With PET-OMat-S (machine-learned potential), we obtain for ScIrCoAl in F-43m, No. 216 a shear modulus (Hill average) of 82.99 GPa, a Young's modulus (Hill average) of 214.2 GPa, an elastic constant C11 of 269.9 GPa, an elastic constant C12 of 120.4 GPa, an elastic constant C44 of 88.99 GPa and a Poisson's ratio (Hill average) of 0.290.

With DFT (LDA), we obtain for RbHgScF6 in P312, No. 149 a computed smallest direct gap of 3.181 eV.

Calculations on KLiZrF6 in P312, No. 149 with PET-MAD-S 1.6 (machine-learned potential) yield a volume of 16 Å³ per atom.

With hybrid DFT (HSE06), we obtain for MgCd3S4 in P3m1, No. 156 a computed smallest direct gap of 2.522 eV.

Calculations on K2N2F in C2/m with DFT (r2SCAN) yield a volume of 18 Å³ per atom.

Calculations on In4Al3As2Bi5 in R3m, No. 160 with DFT-PBEsol yield a bulk modulus of 43 GPa.

With DFT (LDA), we obtain for Ge2As2Te5 in P-3m1, No. 164 a volume of 26 Å³ per atom.

Calculations on rock-salt CaTe in Fm-3m with PBEsol+SOC yield a volume of 31 Å³ per atom. In the lab, it shows a volume of 31.93 Å³/atom (diffraction).

With DFT-PBEsol, we obtain for HfSiC2 in P3m1, No. 156 a formation energy of 0.0 eV per atom.

Calculations on Nb2Ru3Co in R-3m (on the lattice of Nb2Fe3Co) with HSE03 yield a density of states within about 0.2 eV of the Fermi level of 0.962 states/eV per atom.

Calculations on BeInAlSe4 in I-4, No. 82 with DFT (r2SCAN) yield a mean electron effective mass of 0.21 electron masses.

Calculations on Ta3Pd2 in I4/mmm, No. 139 ((001)-plane biaxial strain: +1%) with r2SCAN+SOC (remark: doubtful) yield an energy relative to the unstrained cell of 2.666 meV/atom.

With PET-MAD-S 1.6 (machine-learned potential), we obtain for Pb3SnS2Se2 in Cmmm, No. 65 a volume of 28 Å³ per atom.

With DFT-PBEsol, we obtain for Li3MoO3F3 in R3, No. 146 ((0001)-plane biaxial strain: +1%) an energy relative to the unstrained cell of 0.867 meV/atom and a mean in-plane stress, positive in tension of 1.337 GPa.

Calculations on MgCu4Zn in F-43m, No. 216 with DFT (r2SCAN) yield a computed band gap of 0.0 eV.

With DFT-PBEsol, we obtain for LaCu5 in F-43m a Drude plasma energy (mean over directions) of 3.739 eV, a resistivity times mean free path, ρλ (mean over directions) of 17.07 10⁻¹⁶ Ω m², a Poisson's ratio (Hill average) of 0.371, a longitudinal speed of sound in a polycrystal of 4.290 km/s, a transverse speed of sound in a polycrystal of 1.946 km/s and an elastic Debye temperature of 266.0 K. In the lab, LaCu5 (Haucke compound, P6/mmm) shows a Debye temperature of 258.9 K (polycrystal, calorimetric, low-temperature calorimetry).

With DFT-PBEsol, we obtain for Lu6N3S2O in C2/m, No. 12 an elastic Debye temperature of 407.4 K.

Calculations on CaMgBiBr in R-3m with DFT (LDA) (remark: doubtful: it relaxed to a cell whose proportions differ from the given one's by over 8%) yield a computed band gap of 1.2 eV.

With DFT (r2SCAN), we obtain for InB4P5 in R3m, No. 160 a lowest optical phonon at the zone centre (negative if imaginary) of 38.11 cm⁻¹.

With DFT-PBEsol, we obtain for Ca2PdN2 in I4/mmm a computed band gap of 0.0 eV.

Calculations on ScIn2AuO6 in P-1, No. 2 with SOGGA11 (remark: doubtful: it includes the strain energy of another functional's geometry) yield a formation energy of -1.3 eV per atom.

Calculations on Lu2TeSeH2 in P-6m2, No. 187 with MS2 (remark: doubtful: it includes the strain energy of another functional's geometry) yield a formation energy of -1.3 eV per atom.

Calculations on Zr5Ta in P-62m, No. 189 (with the lattice vectors of Ti5Ta) with DFT (r2SCAN) (remark: without LO-TO splitting) yield a highest zone-center phonon frequency of 281 cm⁻¹.

Calculations on HfCl2IBr in Pc, No. 7 with PET-OMat-S+D3(BJ) (machine-learned potential) yield a shear modulus (Hill average) of 5.69 GPa, a Young's modulus (Hill average) of 14.45 GPa, a highest zone-centre vibration of the computed cell of 290.8 cm⁻¹, an energy of mixing from HfCl2Br2 and HfCl2I2 in the P2/c structure of 3.159 meV/atom and a Poisson's ratio (Hill average) of 0.269.